At the HSE06 level, ScTe in P63/mmc (+1.5% biaxial strain in the (10-10) plane) shows a calculated E_gap of 0.00 eV.
At the HSE06 level, In3Cu2Ti3 in P-62m (+1.6% biaxial strain in the (0001) plane) shows a calculated E_gap of 0.00 eV.
According to HSE06, YCd2SrTe4 in Imma (Imma order with 46% unlike pairs) has a calculated E_gap of 0.00 eV.
At the HSE06 level, Ir8Mo in I4/mmm shows a calculated E_gap of 0.00 eV.
According to PBEsol+D3(BJ), Au2CO3 in P21/m has a calculated E_gap of 0.20 eV.
At the TASK level, Bi2O2Se in I4/mmm (-1.6% uniaxial strain along [100]) shows a calculated E_gap of 1.41 eV.
According to HSE06, Ca2BO3F in R-3c has a calculated E_gap of 5.10 eV.
According to PBEsol, HfAg2Rb2Te4 in C2/m (-1% biaxial strain in the (001) plane) has a calculated E_gap of 0.00 eV.
According to HSE06, UCo3 in R-3m (+1.5% biaxial strain in the (0001) plane) has a calculated E_gap of 0.00 eV.
According to HSEsol, ordered Mg0.6Hg0.4Te in I-4m2 has a calculated E_gap of 1.31 eV.
At the r²SCAN level, CaAg2Si2 in I4/mmm (+1.2% biaxial strain in the (100) plane) shows a calculated E_gap of 0.00 eV.
According to HSE06@PBE, ordered Mg0.75Zn0.25O in Pmmm (+2% biaxial strain in the (100) plane) has a calculated E_gap of 4.70 eV.
According to r²SCAN, ordered Hg0.75Zn0.25Se in Amm2 (+1.5% biaxial strain in the (100) plane, other dimensions held) has a calculated E_gap of 0.00 eV.
According to r2SCANh, SnLi2Se2Te in Cmc21 (at 0.5 GPa) has a calculated E_gap of 2.34 eV.
At the GW (G0W0 from HSE06) level, ordered YSc0.5In0.5N2 in Fmmm shows a calculated E_gap of 1.92 eV.
At the evGW0@PBEsol level, MgSb2O6 in P-31m shows a calculated E_gap of 4.82 eV. Experiment gives MgSb2O6 (P42/mnm) an optical gap of 4.3 eV (powder, optical).
At the HSE06 level, TiCoNiZn in F-43m shows a calculated E_gap of 0.00 eV.
According to HSE06, CrW2Se4Te2 in P3m1 (-0.75% biaxial strain in the (0001) plane) has a calculated E_gap of 1.19 eV.
According to revM06, Al2In4NAs5 in P3m1 (at 4.5 GPa) has a calculated E_gap of 1.36 eV.
At the HSE06+D3 level, C8H6Br4 in P-1 (at 2 GPa) shows a calculated E_gap of 3.96 eV.
According to MN12-SX, InPt2Sc3 in P4/mmm has a calculated E_gap of 0.00 eV.
According to PBEsol, Ti2MoGa2 in P4/mbm has a calculated E_gap of 0.00 eV.
At the r2SCANh level, pyrite-type GeN2 (-1% uniaxial strain along [111]) shows a calculated E_gap of 3.89 eV.
According to HSE06, Mo3NP in Cmcm (on the lattice of Cr3NP) has a calculated E_gap of 0.00 eV.
At the DD-r2SCANH level, AgCaTeF in P4/nmm shows a calculated E_gap of 2.56 eV.
According to rev-vdW-DF2, 3R-Lu2CCl2 (-2% uniaxial strain along [1-100]) has a calculated E_gap of 0.74 eV.
According to TASK, RhC6N6H3 in P-31m (-2.4% biaxial strain in the (0001) plane) has a calculated E_gap of 5.91 eV.
According to HSE06@PBE, AlGa3O6 in R3 (+1% biaxial strain in the (0001) plane) has a calculated E_gap of 4.92 eV. Experiment gives Al0.5Ga1.5O3 (alloy, monoclinic beta, C2/m) a band gap of 5.15 eV (film, XPS energy loss onset).
According to BLYP, Li2TaO3 in Immm has a calculated E_gap of 0.00 eV.
At the GAM level, CdCuAgSiS4 in I-4 shows a calculated E_gap of 1.11 eV.
According to RS-DDH, tellurite (TeO2) (-4.5% biaxial strain in the (001) plane, other dimensions held) has a calculated E_gap of 3.50 eV. In experiments on unstrained TeO2 (Pbca), the optical gap is 3.7 eV (optical absorption).
According to LDA, RuNi2Cu2Al5 in P4mm has a calculated E_gap of 0.00 eV.